Computed values

Task: estimate the r2SCAN+rVV10 result for Ga$_{6}$CaTe$_{10}$ (#5).
Answer: shear modulus 16 GPa and Young's modulus 39 GPa
When Ga6CaTe10 (R32) is measured, the Young's modulus is 34.6 GPa (polycrystal, 96% dense, 295 K, from ultrasonic speeds).

Q: What does r2SCAN+rVV10 give for Zn$_{2}$CdMgSe$_{4}$ (#121)?
A: The shear modulus is 21 GPa and the Young's modulus is 56 GPa.

Q: What does linear response in r2SCAN give for NbZrSi (#62)?
A: The electron-phonon coupling λ is 0.32.

Q: What does HSE06 hybrid DFT give for RbLaS4 (P4/nbm)?
A: The volume is 26.6 Å³/atom.

Task: estimate the r2SCAN+rVV10 result for Ga$_{4}$Tb$_{3}$Pr$_{2}$ (#14).
Answer: volume 25.9 Å³/atom

Task: estimate the r2SCAN meta-GGA result for CuPd$_{2}$Ca$_{2}$ (#71).
Answer: mean ε2 of the transitions between bands from 800 to 2500 nm 23.0, mean absorption of a small sphere in water from 700 to 1350 nm 9.0 μm² per μm³ and mean absorption of a small sphere in water from 400 to 700 nm 23.2 μm² per μm³

Q: What does r2SCAN meta-GGA give for MnCaGe (#129)?
A: The energy of formation is -0.62 eV/atom.

Q: What does r2SCAN meta-GGA give for Gd$_{4}$SiS$_{3}$ (#166)?
A: The bulk modulus is 81 GPa.

Task: estimate the r2SCAN meta-GGA result for InZr (#123).
Answer: phonon-limited resistivity at 300 K along the best direction in r2SCAN, with any correction for spin-orbit coupling 11.90 μΩ cm

Q: What does ensemble Monte Carlo (on r2SCAN's valleys corrected by HSE06) give for ZnAg$_{2}$SiSe$_{4}$ (#82)?
A: The mean velocity of electrons over their first 50 nm at 100 kV/cm is 3.25 10⁷ cm/s and the drift velocity of electrons at 100 kV/cm is 0.80 10⁷ cm/s.

Q: What does Boltzmann equation in PET-MAD, on a structure that the potential relaxed and DFT didn't give for PbHg$_{2}$GeP$_{4}$ (#82) (temperature: 300)?
A: The share of the lattice thermal conductivity that is tunnelling between modes at 300 K by the Boltzmann equation in a learned potential is 2.09 %, the share of the heat-carrying phonons' scattering that is by four-phonon collisions at 300 K by the Boltzmann equation in a learned potential is 17.2 %, the free path beyond which half of the heat is carried at 300 K by the Boltzmann equation in a learned potential is 118.1 nm, the lattice thermal conductivity along a at 300 K by the Boltzmann equation in a learned potential is 2.92 W/(m K), the lattice thermal conductivity along b at 300 K by the Boltzmann equation in a learned potential is 2.92 W/(m K) and the lattice thermal conductivity along c at 300 K by the Boltzmann equation in a learned potential is 2.56 W/(m K).

Task: estimate the r2SCAN meta-GGA result for GaGeO3 (P-31m) (elements: metals).
Answer: energy of the cheapest swap of two unlike atoms 0.47 eV

Q: What does HSE06 hybrid DFT give for Cu$_{2}$AgSbS$_{4}$ (#121)?
A: The computed least direct gap is 0.97 eV, the density is 4.76 g/cm³ and the energy above competing phases is 3 meV/atom.

Q: What does r2SCANh give for HgAg$_{2}$SiSe$_{2}$S$_{2}$ (#5)?
A: The net moment is 0.00 μB/atom.

Task: estimate the r2SCAN meta-GGA result for brownmillerite-type GaMnCa$_{2}$O$_{5}$ (#62).
Answer: bulk modulus 140 GPa

Q: What does RPBE against the same mixture relaxed again give for In$_{2}$Mg$_{2}$Se$_{5}$ (#164) (compare: mixture)?
A: The energy in RPBE above the mixture of its competing phases is 22 meV per atom.

Q: What does r2SCAN+DMFT at 600 K with a fixed double counting, paramagnetic, with an assumed rate for phonons give for tetragonal Fe$_{3}$B (#82) (double counting: fixed, bands: r2scan, kelvin: 600)?
A: The resistivity at 600 K by DMFT is 85 μΩ cm.

Task: estimate the DFT (PBEsol) result for the (11-20) surface of θ-Ni2Si (P63/mmc) (no spin).
Answer: work function 5.12 eV
In experiments on Ni2Si (Pnma), the work function is 4.79 eV (polycrystal).

Task: estimate the r2SCAN+rVV10 result for a (021)-oriented surface of La$_{3}$AsS$_{6}$ (#36).
Answer: surface energy 0.57 J/m2

Task: estimate the r2SCAN meta-GGA result for NiHf$_{4}$As (#97).
Answer: density 12.74 g/cm³, energy above competing phases 31 meV/atom, cohesive energy 6.11 eV/atom and states at Fermi level 1.04 per eV per atom

Task: estimate the r2SCAN meta-GGA result for Ir$_{2}$Pr$_{3}$SrGe$_{6}$ (#191).
Answer: density 8.08 g/cm³, energy above competing phases 23 meV/atom and states at Fermi level 0.35 per eV per atom

Task: estimate the HSE06, with r2SCAN's spin-orbit correction result for Mg$_{5}$Se$_{4}$S (#36) (wavelength: 355, thickness: 2000, diameter: 80, bias: 5, gap: HSE06, bands: semilocal).
Answer: computed band gap in the photodiode 3.64 eV

Q: What does r2SCAN meta-GGA give for In$_{3}$PTe$_{3}$ (#9)?
A: The density is 5.43 g/cm³, the energy above competing phases is 20 meV/atom and the cohesive energy is 2.90 eV/atom.

Task: estimate the r2SCAN meta-GGA result for triclinic CaGe$_{2}$O$_{5}$.
Answer: static permittivity 11.3
In the lab, CaGe2O5 (phase not stated) shows a static permittivity of 10.9 (ceramic, at 10 GHz).